DFT results

Crystal, Space group, Case, experiment, Method, Remark, Result
UAg2F6, P-62m, -, -, HSE06, -, largest on-site spin moment 1.966 Bohr magnetons
Mn2PbCl6, P-31m, "ε_[0001] = -1%, uniaxial", -, r2SCAN, -, largest on-site spin moment 4.527 Bohr magnetons; strain energy 0.240 meV/atom; uniaxial stress σ (positive in tension) -0.288 GPa
MoHfMn2O8, Cmmm, -, -, r2SCAN, -, largest on-site spin moment 3.431 Bohr magnetons
MnAt2, C2/m, -, -, MS1, -, largest on-site spin moment 4.466 Bohr magnetons
Cr2Se2ClI, Pmm2, -, -, HSE06, -, largest on-site spin moment 3.137 Bohr magnetons
Re2V2Se5Te3, P3m1, -, -, rev-vdW-DF2, doubtful, largest on-site spin moment 0.746 Bohr magnetons
Au2V, Cmcm, "biaxially strained by +3.6% in the (010) plane, cell otherwise fixed", -, r2SCAN, doubtful: the result may have an error that comes from the set-up or the analysis, largest on-site spin moment 2.420 Bohr magnetons
SnFeLaSrO6, Pc, -, -, MS0, not the ground state, largest on-site spin moment 4.143 Bohr magnetons
PbCo2Fe, Fm-3m, with the lattice vectors of FeCo2Ga, -, BEEF-vdW, -, largest on-site spin moment 2.708 Bohr magnetons
NiLaBaSbO6, Cm, -, -, r2SCAN, -, largest on-site spin moment 1.674 Bohr magnetons
KNaUCl6, Cm, -, -, r2SCAN, -, largest on-site spin moment 2.035 Bohr magnetons
PtRhMnTa, Pmmm, magnetic ordering: UUD, -, PBEsol+SOC, -, largest on-site spin moment 2.260 Bohr magnetons; magnitude of the largest atomic orbital magnetic moment 0.027 Bohr magnetons
CrCuSrS3, Cmcm, all spins aligned parallel, -, PBEsol, -, largest on-site spin moment 2.862 Bohr magnetons
PbNiK2O4, P2/m, "AFM, alternating (100) planes", -, r2SCAN, -, largest on-site spin moment 1.677 Bohr magnetons; energy with respect to the ferromagnetically initialized state -4.32 meV per Ni atom
CoTaSi, F-43m, with the lattice vectors of WCoSi, -, WC, -, largest on-site spin moment 0.000 Bohr magnetons
V2Zr3Se10, C2/m, -, -, HSE06+D3(BJ), -, largest on-site spin moment 1.413 Bohr magnetons
CrCa2SbO6, C2/m, magnetic ordering: UUD, "CrCa2SbO6 (P21/c): ordered moment = 2.6 μB (for Cr, low-temperature neutron powder diffraction)", optB86b-vdW+U, -, largest on-site spin moment 2.879 Bohr magnetons; E − E(FM start) 5.030 meV per Cr atom
WCoY2O6, R-3, with the lattice vectors of Y2CoCrO6, -, HSE06, -, largest on-site spin moment 1.948 Bohr magnetons
Al5CoTi2, P4/mmm, external pressure of 4.5 GPa, -, LDA, doubtful: the smearing may have much effect on the result, largest on-site spin moment 0.000 Bohr magnetons
Hg3MnSe4, P-43m, biaxially strained by -0.5% in the (111) plane, -, HSEsol, -, largest on-site spin moment 4.427 Bohr magnetons
BeMnO2, I-42d, -, -, DD-r2SCANH, not the ground state, largest on-site spin moment 4.531 Bohr magnetons
Cr2Cu2Pb2TeS5, Pm, -, -, SCAN+rVV10, -, largest on-site spin moment 3.056 Bohr magnetons
Cu2USr2S5, C2/m, "ε_[001] = +1%, uniaxial", -, HISS, -, largest on-site spin moment 1.879 Bohr magnetons
Pd5Pt2Fe2Mn, P4mm, biaxially strained by -2.4% in the (001) plane, -, PBEsol, -, largest on-site spin moment 3.635 Bohr magnetons; mean biaxial stress (tension positive) -6.416 GPa